Simulation summary

According to HSE06@PBE, a (100) slab of orthorhombic As3 Ga5 P2 (Imm2, no. 44) (d_slab = 5.9 Å) has an electron affinity of 4.70 eV.

At the PBE0@PBE level, a (001) slab of tetragonal Mg2 O3 Zn1 (I4/mmm, no. 139) (d_slab = 12.7 Å) shows a calculated VBM–CBM gap of 4.78 eV.

At the PBE level, a (110) slab of cubic Mn1 V1 (Pm-3m, no. 221) (d_slab = 15.9 Å) (remark: doubtful: it includes the strain energy of another functional's geometry) shows a surface energy γ of 3.31 J/m^2.

According to r2SCAN+D3(BJ), Cl(S) (next to 1 Mo and 2 Ta) in orthorhombic Mo2 Re1 S8 Ta1 (Pmm2, no. 25) (1/16 substitution) has a lattice constant a of 3.233 Å, a cell parameter along the b axis of 12.06 Å, a unit-cell edge length c of 5.552 Å, a ⟨d_NN⟩ (dopant site, 3-fold coordination) of 2.497 Å and a lattice volume change on a per-atom basis of 0.537 %.

According to PBE0@PBE, the (11-20) surface of LiAgCl2 (R-3m) (3.7 Å film) has a calculated E_g^dir of 6.213 eV.

At the r²SCAN level, neutral W(Nb) in hexagonal Nb1 S4 W1 (P-6m2, no. 187) (supercell of 24 atoms) shows a density of states N(E) averaged over approximately E_F ± 0.4 eV of 0.259 states/eV per atom.

At the HSEsol level, a 2D slab of rhombohedral zirconium nitride chloride (R-3m, no. 166) (1L) shows an electron affinity of 4.50 eV.

According to HSE06@PBE, monoclinic Mo1 Se3 Te1 W1 (C2/m, no. 12) has a calculated E_g^dir of 1.457 eV.

According to LDA, a (001) slab of Pt2Mo-type VNi₂ (d_slab = 11.3 Å) has a density of states N(E) averaged over approximately E_F ± 0.2 eV of 1.148 states/eV per atom.

According to HSE06@PBE, a (010) slab of monoclinic sodium hydroxide (d_slab = 5.1 Å) has a calculated E_g^dir of 4.088 eV.

In experiments on LaScO3 (Pnma), a = 5.794, b = 8.095, c = 5.678 Å (295 K, on the paper's own axes). According to PBEsol, orthorhombic LaScO3 (Pnma) has a lattice constant a of 5.764 Å, a cell parameter along the b axis of 8.039 Å and a unit-cell edge length c of 5.639 Å.

According to PBE, the (001) surface of NiH (Fm-3m) (11.0 Å film) (remark: doubtful: it includes the strain energy of another functional's geometry) has a surface energy γ of 1.35 J/m^2.

According to r2SCAN+D3(BJ), neutral Se(Sn) (site 3 of 4) in triclinic S7 Se1 Sn4 (P1, no. 1) (relative to the pure elements, supercell of 24 atoms) has an energy of formation of 2.65 eV.

According to TPSS, V substituting for Ti (site 1 of 3) in TiSiC2 (P3m1) (1 in 9) (remark: doubtful: it includes the strain energy of another functional's geometry) has an energy of substitution of 0.59 eV.

According to r²SCAN, a (111) slab of AuCu3-type YSn₃ (Pm-3m, no. 221) (d_slab = 13.4 Å) (remark: doubtful) has a density of states N(E) averaged over approximately E_F ± 0.2 eV of 0.519 states/eV per atom.

Measurements on Si (Fd-3m) find a band gap of 1.1 eV (diamond structure, 0 K). At the r2SCAN+rVV10 level, diamond cubic Si (Fd-3m) shows a calculated VBM–CBM gap of 0.74 eV.